Computed values

In2BiSb [P21/m] ((100) plane strained biaxially by +0.75%) was studied in GGA-PBEsol, where its a equals 4.751 Å, its b-axis length equals 4.910 Å, its cell parameter along the c axis equals 9.747 Å, its volumetric mass density equals 8.185 g/cm3, its average nearest-neighbor distance ⟨d_NN⟩ equals 3.052 Å and its shortest Sb–neighbor distance in the first coordination shell equals 3.030 Å.

Within r²SCAN+D3(BJ), C12H8AuN5O3 [C2] ((001) plane strained biaxially by +0.75%) is found to have an a of 26.37 Å, a b-axis length of 7.054 Å, a cell parameter along the c axis of 3.548 Å, a volumetric mass density of 2.358 g/cm3, an average nearest-neighbor distance ⟨d_NN⟩ of 1.188 Å and a shortest C–neighbor distance in the first coordination shell of 1.081 Å.

ZrIrGa5 [P4/mmm] ((001) plane strained biaxially by -1%) was studied in r²SCAN, where its a equals 4.180 Å, its cell parameter along the c axis equals 6.741 Å, its volumetric mass density equals 8.912 g/cm3, its average nearest-neighbor distance ⟨d_NN⟩ equals 2.616 Å, its shortest Ir–neighbor distance in the first coordination shell equals 2.511 Å and its maximum distance from Ir to its first-shell neighbors equals 2.511 Å.

Within r²SCAN, Sc3S [Cmcm] ([010] axis strained uniaxially by +3%) is found to have an a of 3.509 Å, a b-axis length of 11.29 Å, a cell parameter along the c axis of 8.255 Å, a volumetric mass density of 3.392 g/cm3, an average nearest-neighbor distance ⟨d_NN⟩ of 2.677 Å and a shortest Sc–neighbor distance in the first coordination shell of 2.671 Å.

CaEu2Al6Ge6 [P-31m] ((0001) plane strained biaxially by -3%) was studied in GGA-PBEsol, where its a equals 7.051 Å, its cell parameter along the c axis equals 7.130 Å, its volumetric mass density equals 5.094 g/cm3, its average nearest-neighbor distance ⟨d_NN⟩ equals 2.586 Å, its shortest Al–neighbor distance in the first coordination shell equals 2.486 Å and its maximum distance from Al to its first-shell neighbors equals 2.623 Å.

ErZrBi [P4/nmm] (at 1.5 GPa) was studied in GGA-PBEsol, where its a equals 4.372 Å, its cell parameter along the c axis equals 8.103 Å, its volumetric mass density equals 10.03 g/cm3, its average nearest-neighbor distance ⟨d_NN⟩ equals 3.107 Å, its shortest Er–neighbor distance in the first coordination shell equals 3.135 Å and its maximum distance from Er to its first-shell neighbors equals 3.485 Å.

Within r²SCAN, In7Te [Fm-3m] is found to have an a of 9.617 Å, a volumetric mass density of 6.955 g/cm3, an average nearest-neighbor distance ⟨d_NN⟩ of 3.400 Å, a shortest In–neighbor distance in the first coordination shell of 3.400 Å and a maximum distance from In to its first-shell neighbors of 3.400 Å.

Within HSE, ZnAt2 [I-42d] is found to have an a of 6.710 Å, a cell parameter along the c axis of 11.70 Å, a volumetric mass density of 6.122 g/cm3 and an average nearest-neighbor distance ⟨d_NN⟩ of 2.731 Å.

Measurements on C12H10Cl2HgN2O4 (P-1) find a = 3.83, b = 6.563, c = 14.583 Å (single crystal, 298 K, single-crystal X-ray diffraction, on the paper's own axes). Within HSE06+D3, C12H10Cl2HgN2O4 [P-1] ((001) plane strained biaxially by -1.5%) is found to have an a of 3.798 Å, a b-axis length of 6.270 Å, a cell parameter along the c axis of 14.90 Å, a volumetric mass density of 2.491 g/cm3, an average nearest-neighbor distance ⟨d_NN⟩ of 1.258 Å and a shortest Hg–neighbor distance in the first coordination shell of 2.417 Å.

CoGaAl [P42/mmc] was studied in r²SCAN, where its a equals 4.079 Å, its cell parameter along the c axis equals 5.237 Å, its volumetric mass density equals 5.934 g/cm3, its average nearest-neighbor distance ⟨d_NN⟩ equals 2.423 Å, its shortest Co–neighbor distance in the first coordination shell equals 2.423 Å and its maximum distance from Co to its first-shell neighbors equals 2.618 Å.

Experiment gives SiSe2 (Ibam) at ambient pressure a density of 3.65 g/cm³. SiSe2 [I-42d] (6 GPa) was studied in HSE, where its a equals 5.314 Å, its cell parameter along the c axis equals 9.418 Å, its volumetric mass density equals 4.647 g/cm3, its average nearest-neighbor distance ⟨d_NN⟩ equals 2.256 Å and its average Se-site bond length (2 nearest neighbors) equals 2.256 Å.

When unstrained Bi2O3 (P-421c) is measured, a = 7.73, c = 5.659 Å (diffraction). When unstrained Bi2O3 (β, tetragonal, P-421c) is measured, the density is 9.14 g/cm³. beta-Bi2O3 ((001) plane strained biaxially by +0.5%) was studied in r²SCAN, where its a equals 7.890 Å, its cell parameter along the c axis equals 5.616 Å, its volumetric mass density equals 8.851 g/cm3, its average nearest-neighbor distance ⟨d_NN⟩ equals 2.122 Å, its shortest O–neighbor distance in the first coordination shell equals 2.117 Å and its maximum distance from O to its first-shell neighbors equals 2.375 Å.